r2SCAN+U+rVV10 gives IrV₃O₉ (No. 15) an atomic volume of 15 A^3/atom.
r2SCAN gives ZrN (P63/mmc) an atomic volume of 12 A^3/atom. In the lab, ZrN (Fm-3m) shows a volume of 11.99 Å³/atom (diffraction).
HSE06 predicts that K2AgAlAs2 (Ibam) has an atomic volume of 28 A^3/atom.
r2SCAN+U predicts that NiGaO₃ (No. 2) has an atomic volume of 9 A^3/atom.
optB86b-vdW predicts that Bi₂InTe₄ (No. 166) has an atomic volume of 33 A^3/atom.
r2SCAN predicts that Mg₂Zr₂(TeO₆)(BO₃)₂ (No. 146) has an atomic volume of 11 A^3/atom.
r2SCAN predicts that rock-salt InP has an atomic volume of 21 A^3/atom. Experiment gives InP (F-43m) a volume of 25.41 Å³/atom (diffraction).
r2SCAN predicts that LiAl₃Si₆ (No. 51) has an atomic volume of 18 A^3/atom.
r2SCAN gives Mn₃FeNi₆ (No. 8) an atomic volume of 11 A^3/atom.
r2SCAN+rVV10 predicts that C₁₉H₅₂Br (No. 25) has an atomic volume of 10 A^3/atom.
r2SCAN predicts that CoNi3Be5 (Cmmm) has an atomic volume of 9 A^3/atom.
r2SCAN0 gives Ba₂Hg(BO₃)₂ (No. 58) an atomic volume of 19 A^3/atom.
r2SCAN gives (Se₄S₂)(Se₆)₂ (No. 2) an atomic volume of 29 A^3/atom.
vdW-DF3-opt2 predicts that SnTe₂ (No. 164) has an atomic volume of 31 A^3/atom.
HSE06 gives Mn3GeO8 (C2/m) an atomic volume of 9 A^3/atom.
r2SCAN+rVV10 gives TaFeRuIn (No. 216) an atomic volume of 15 A^3/atom.